DFT results

According to RPBE, Pb2SSe (R-3m) (+1.5% shear strain between [1-100] and [0001]) (remark: without LO-TO splitting) has a maximum zone-center phonon frequency (no LO-TO splitting) of 184 1/cm.
According to DFT (LDA), hexagonal WO3 (P6/mmm) has an enthalpy of formation of -2.51 eV/atom. Measurements on WO3 (P21/c) find a formation enthalpy of -842.9 kJ/mol.
According to DFT-PBEsol, simple cubic Sb (remark: doubtful) has a DOS within ~0.2 eV of EF of 0.476 states/eV per atom.
At the DFT-PBEsol level, ZnPbBi2 (P4/mmm) shows a DOS within ~0.2 eV of EF of 0.506 states/eV per atom and an average Fermi velocity of 10.03 10⁵ m/s.
According to DFT-PBEsol, rhombohedral FeCo3S8 (R-3) has a calculated E_gap of 0.00 eV.
According to DFT-PBEsol, a 2D slab of ordered HfSe0.25S1.75 has an ionization potential of 6.16 eV.
At the DFT-PBEsol level, trigonal ordered Mg0.5Cd0.5S (P3m1) (-3% strain along the [11-20] axis, no transverse cell relaxation) (remark: without LO-TO splitting) shows a maximum zone-center phonon frequency (no LO-TO splitting) of 351 1/cm.
At the BLYP level, a 2D slab of InI3 (remark: without LO-TO splitting) shows a maximum zone-center phonon frequency (no LO-TO splitting) of 159 1/cm.
According to PBE0, monoclinic KCr3O8 (C2/m) (↑↓↑↓ spin stacking of (010) planes) has a highest spin moment of any atom of 2.761 μ_B.
At the DFT-HSE06 level, cubic ordered Sn0.5Si0.5O2 (F-43m) shows a calculated E_gap of 4.85 eV.
According to DFT-PBEsol, orthorhombic ZrGe3O8 (C222) (-3% biaxial strain in (100), no Poisson relaxation) (remark: doubtful) has a direction-averaged hole mass mh (harmonic mean) of 2.173 m_e.
According to PBE+D3, a 2D slab of SnMgO2 (remark: doubtful) has an ionization potential of 3.57 eV.
According to DFT-PBEsol, orthorhombic ordered Si0.5Ge0.5 (Ama2) (-1% uniaxial deformation along [010]) has a lowest optical-branch frequency at the BZ center (negative for an imaginary mode) of 63.75 1/cm.
At the DFT-PBE level, monoclinic ScAlO3 (C2/m) shows an electron band mass of 1.40 m_e.
At the PBE0 level, orthorhombic ordered AlP0.25As0.5Sb0.25 (Aem2) (remark: doubtful: it includes the strain energy of another functional's geometry) shows a configurational energy (Pmm2 ordering taken as zero) of 4.013 meV per atom.
At the r²SCAN+rVV10+SOC level, hexagonal WSSe (P-6m2) (4.5 GPa) shows a volume per atom of 18.0 Å3/atom.